Calculations on orthorhombic GaLuO3 (space group Imm2, No. 44) with PBE (remark: doubtful) yield a ΔE_f of -2.55 eV atom⁻¹.

Calculations on orthorhombic CuAl4 (space group Ccce, No. 68) (under 10 GPa) with PBEsol yield an electronic density of states near the Fermi level (within about 0.2 eV) of 0.304 states/eV per atom.

In experiments on NiO (Fm-3m), the volume is 9.08 Å³/atom (diffraction). With rigid-ion Morse (force field), we obtain for cubic nickel oxide (space group Fm-3m, No. 225) (remark: not the ground state) a volume per atom of 9.2 Å3/atom.

In the lab, Ni0.75Pd0.25 (alloy, Fm-3m) shows a saturation moment per atom of 0.59 μB. Calculations on monoclinic Ni3Pd (space group C2/m, No. 12) with WC yield a net magnetic moment μ of 0.58 Bohr magnetons per atom.

With PET-OMAD-S (machine-learned potential), we obtain for rhombohedral TaNbFe4In2 (space group R-3m, No. 166) (ε_biax = -1.2% in the (0001) plane) a volume per atom of 13.6 Å3/atom.

With PBEsol, we obtain for trigonal MgCdZn4O6 (space group P3m1, No. 156) a lattice parameter a of 3.287 Å, a c-axis length of 16.06 Å, a density ρ of 5.463 g/cm3 and a mean NN distance of 1.985 Å.

Calculations on monoclinic SnGeSi2O8 (space group P2/m, No. 10) (ε_biax = -2.4% in the (001) plane) with PBE yield a volume per atom of 9.3 Å3/atom.

With PBEsol, we obtain for monoclinic NiCuAl2 (space group P2/m, No. 10) (+1% (001) biaxial strain, out-of-plane dimension fixed) a computed bandgap of 0.00 eV.

Calculations on orthorhombic ordered W0.5Mo0.5Co (space group Cmmm, No. 65) with PBEsol yield a volume per atom of 12.6 Å3/atom.

Calculations on tetragonal Ga4PNSb2 (space group I-4, No. 82) with PET-OMat-S (machine-learned potential) (remark: without LO-TO splitting) yield a highest Γ-point phonon frequency of 495 cm⁻¹.

Calculations on monoclinic In5Al3P7As (space group Cm, No. 8) (+3% (001) biaxial strain, out-of-plane dimension fixed) with PBE0@PBE yield a computed E_g (direct) of 2.291 eV.

In the lab, unstrained Si3N4 (Fd-3m) shows a band gap of 4.85 eV (powder, soft X-ray emission and absorption). With HSE06@PBE, we obtain for gamma-silicon nitride (ε_biax = -1.6% in the (110) plane) a computed bandgap of 4.57 eV.

Calculations on Li2AuNbO4 (space group P-6m2) with PBEsol yield an electronic density of states near the Fermi level (within about 0.2 eV) of 0.238 states/eV per atom.

In the lab, TiO2 (Pbcn) shows an optical gap of 3.18 eV (nanostructure, roughly, taken as an indirect gap, at an unstated temperature, by EELS and diffuse reflectance, on a nanocrystalline powder). Calculations on TiO2-II (space group Pbcn) with PBE yield a computed bandgap of 2.58 eV.

With PBE, we obtain for tetragonal NaScHf2O6 (space group I-42m, No. 121) (under 16 GPa) a lattice parameter a of 5.364 Å, a c-axis length of 8.124 Å, a density ρ of 7.402 g/cm3, a mean NN distance of 2.104 Å, a minimum first-shell distance around Sc of 2.096 Å and a longest Sc bond length in the first coordination shell of 2.096 Å.

With PBE, we obtain for an isolated sheet of TaWSe4 (uniaxially strained in-plane by +0.5%, normal to a shortest lattice vector) a work function of 5.30 eV.

Calculations on monoclinic ordered W0.125Mo0.875 (space group P2/m, No. 10) with PW91 yield an electronic density of states near the Fermi level (within about 0.2 eV) of 0.643 states/eV per atom.

Experiment gives FePt3 (disordered fcc, Fm-3m) a saturation moment per atom of 1 μB (disordered by cold working, low temperature). Calculations on L12 FePt3 (space group Pm-3m) with r2SCAN (remark: not the ground state) yield a net magnetic moment μ of 1.18 Bohr magnetons per atom.

Experimentally, Mo (Im-3m) has a Poisson's ratio of 0.31 (polycrystal, arc-cast), a longitudinal speed of sound of 6475 m/s (293 K), a transverse speed of sound of 3497 m/s, or 3.497 km/s (bcc, polycrystal) and a Debye temperature of 440 K (calorimetric, enriched isotope Mo-100, ac calorimetry). With PBEsol, we obtain for molybdenum a Voigt-Reuss-Hill Poisson ratio ν_VRH of 0.305, a longitudinal sound speed in the polycrystalline material of 6.538 km/s, a transverse elastic wave velocity in the polycrystal of 3.460 km/s and a Θ_D (elastic) of 463.0 K.

Calculations on orthorhombic Cr2NF2Cl (space group Pmmm, No. 47) with PBEsol yield a computed bandgap of 0.00 eV.

With PBE0, we obtain for tetragonal Sr3Ti2SnO9 (space group P4/mmm, No. 123) (ε_biax = +4.5% in the (001) plane) a computed E_g (direct) of 4.135 eV.

Calculations on a sheet of GeSnS2Se2 (+1.2% uniaxial strain along a shortest lattice vector) with GLLB-SC yield an electron effective mass m* of 0.36 m_0.

Calculations on μ-Nb6Co7 (space group R-3m) (+1% biaxial strain in the (0001) plane) with PBEsol yield a strain perpendicular to the (0001) plane of -0.731 %.

Calculations on rhombohedral InBSb2 (space group R3m, No. 160) with r2SCAN yield an electronic density of states near the Fermi level (within about 0.2 eV) of 0.152 states/eV per atom and a mean carrier speed at the Fermi energy of 4.405 10⁵ m/s.

Calculations on ZnCdV2O7 (space group C2/m) (C2 order with 67% unlike pairs) with PBEsol yield a volume per atom of 12.9 Å3/atom.

With HSE06@PBE, we obtain for orthorhombic AgSbF4 (space group Cmmm, No. 65) a computed bandgap of 2.82 eV.

With PBEsol, we obtain for cubic ScPb2PSe6 (space group Fm-3m, No. 225) a density ρ of 6.573 g/cm3, a mean NN distance of 2.634 Å, a lattice parameter a of 9.914 Å and a mean Se-site bond distance (CN = 2) of 2.478 Å.

With PBE, we obtain for Hf3MoN2 (space group Amm2) (+2.4% uniaxial strain along [001]) a lattice parameter a of 3.200 Å, a b-axis length of 7.496 Å, a c-axis length of 7.417 Å, a density ρ of 12.31 g/cm3, a mean NN distance of 2.176 Å and a minimum first-shell distance around Hf of 2.188 Å.

Calculations on cubic AuPd2Ge (space group Fm-3m, No. 225) with PBEsol yield an electronic density of states near the Fermi level (within about 0.2 eV) of 0.575 states/eV per atom and a mean carrier speed at the Fermi energy of 6.360 10⁵ m/s.

With PET-MAD-S 1.6 (machine-learned potential), we obtain for orthorhombic Ta5TiC6 (space group Cmmm, No. 65) (uniaxial [100] strain of +1.5%) a volume per atom of 11.1 Å3/atom.

With LDA, we obtain for La2MnCoSi2 (space group P-4m2) a net magnetic moment μ of 0.00 Bohr magnetons per atom.

With RPBE, we obtain for tetragonal Sr2HfRuO6 (space group I4/m, No. 87) (ε_biax = -1% in the (100) plane) a net magnetic moment μ of 0.20 Bohr magnetons per atom.